DFT results

Ca2Pd2Ag [Immm], (100) surface, 8.9 Å film; r2SCAN+SOC; work function Φ: 3.25 eV
trigonal SrCa$_3$Zn$_8$ [P3m1], neutral vacant zinc site ($\mathrm{Va_{Zn}}$) (site 4 of 4), 36-atom supercell, elemental reference states; r²SCAN; E$_{form}$: 0.98 eV
tetragonal LaW$_2$Si$_2$C [P4/mmm]; r²SCAN; DOS near E$_F$ (about ±0.4 eV): 0.402 states/eV per atom
ramsdellite TiO2 [Pnma], (100) surface, 18.8 Å film; HSE (remark: doubtful: it includes the strain energy of another functional's geometry); γ$_{surf}$: 0.53 J/m^2 [experiment: TiO2 (rutile, P42/mnm): mean surface energy 2.2 J/m² (surface enthalpy)]
cubic MnO$_2$ (manganese dioxide) [Fd$\bar{3}$m]; vdW-DF2 (remark: not the ground state); maximum spin magnetic moment on a single atom: 2.735 μB [experiment: MnO2 (rutile, P42/mnm): ordered moment 2.34 μB (for Mn, neutron scattering)]
orthorhombic Ni$_3$V$_2$O$_8$ (nickel orthovanadate) [Cmce], niobium-for-vanadium substitution ($\mathrm{Nb_{V}}$), 1 in every 4 substituted; PBEsol+U; total spin magnetic moment of the cell: 12 μB; maximum spin magnetic moment on a single atom: 1.781 μB
tetragonal Zr$_2$Ag$_3$ (110) surface [I4/mmm], 4.7 Å thin film; r2SCAN+SOC; DOS near E$_F$ (about ±0.2 eV): 0.814 states/eV per atom
trigonal TiPt$_4$Se$_8$Te$_2$ [P3m1], neutral titanium antisite on the platinum site ($\mathrm{Ti_{Pt}}$) (site 4 of 4), cell size N$_{atoms}$ = 45; rVV10; DOS near E$_F$ (about ±0.4 eV): 0.470 states/eV per atom; spin polarization around the Fermi energy: 4.13 %; total spin magnetic moment of the cell: 0.276 μB; maximum spin magnetic moment on a single atom: 0.095 μB
orthorhombic MnB$_4$ (manganese tetraboride) [Pnnm]; r²SCAN; calculated band gap E$_g$: 0.00 eV
TaPt3Se6Te2 [P3m1], neutral Te-on-Pt antisite (site 3 of 3), 36-atom cell; r2SCAN+D3(BJ); average displacement of first-nearest-neighbor atoms away from the defect site: 0.233 Å; largest host-atom relaxation distance: 0.295 Å
trigonal InGa$_3$P$_2$As$_2$ [P3m1], neutral phosphorus antisite on the arsenic site ($\mathrm{P_{As}}$) (next to 4 Ga), cell size N$_{atoms}$ = 32; r²SCAN; average displacement of first-nearest-neighbor atoms away from the defect site: -0.056 Å; largest host-atom relaxation distance: 0.075 Å
tetragonal LaAc [P4/mmm]; MACE-MPA-0 (machine-learned potential); bulk elastic modulus: 23 GPa
monoclinic Cd$_4$HgTe$_5$ [Cm]; HSE; unit-cell edge length a: 15.39 Å; b: 4.644 Å; cell parameter along the c axis: 11.37 Å; theoretical density: 6.053 g/cc; mean NN distance: 2.841 Å; conventional unit-cell parameter β: 119.5 degrees
triclinic In$_5$GaSb$_6$ [P1], neutral vacant indium site ($\mathrm{Va_{In}}$) (site 1 of 3), 36-atom supercell, elemental reference states; r2SCAN+SOC (remark: doubtful: it includes the strain energy of another functional's geometry); E$_{form}$: 2.56 eV
triclinic Ag$_4$AlGa$_3$Te$_8$ [P1]; GGA-PBEsol; orientationally averaged effective hole mass (harmonic average): 0.627 m₀; energy relative to the composition-weighted average of AgGaTe$_2$ and AgAlTe$_2$ in their P21/c forms: 0.620 meV per atom
tetragonal ScHf$_4$Rh$_5$ (101) surface [P4/mmm], 12.6 Å thin film; HSE12s; calculated band gap E$_g$: 0.00 eV
trigonal InGa$_5$As$_4$Sb$_2$ [P3m1], neutral arsenic antisite on the gallium site ($\mathrm{As_{Ga}}$) (site 2 of 5), 36-atom supercell, elemental reference states; DFT-LDA (remark: doubtful: it includes the strain energy of another functional's geometry); E$_{form}$: 1.52 eV
rhombohedral La$_2$FePdO$_6$ (11$\bar{2}$0) surface [R$\bar{3}$], 5.6 Å thin film; PET-OMat-S (machine-learned potential) (remark: not the ground state); γ$_{surf}$: 0.68 J/m^2
ScRhPtSn [I-4m2], (100) surface, 6.3 Å film; mBEEF; work function Φ: 4.08 eV
triclinic Pb$_3$Sn$_2$HgSe$_6$ [P$\bar{1}$], antimony-for-lead substitution ($\mathrm{Sb_{Pb}}$) (site 2 of 2), 1 in every 9 substituted; HSE; DOS near E$_F$ (about ±0.4 eV): 0.143 states/eV per atom
trigonal PbAl$_2$ZrO$_6$ (10$\bar{1}$0) surface [P$\bar{3}$m1], 9.0 Å thin film; r2SCAN+rVV10; electron affinity: 2.65 eV
rhombohedral PbTaNbV$_2$O$_{11}$ [R3m]; GGA-PBEsol; E$_{onset}$ (α = 10 μm⁻¹): 3.108 eV; optical reflectivity at a wavelength of 589 nm: 19.48 %; refractive index at 589 nm: 2.580; Im(ñ) at 589 nm: 0.000; refractive index at 193 nm: 1.889; Im(ñ) at 193 nm: 1.371
orthorhombic PtSbSe [Pmn2$_1$]; HSE; DOS near E$_F$ (about ±0.2 eV): 0.433 states/eV per atom
CuZn2P2O8 [P-1], Hg substituting for Zn, 1 in 4; PBEsol+DMFT; maximum PM-phase persistent d-shell moment: 0.876 μB; highest instantaneous on-site magnetic moment of the d electrons: 0.945 μB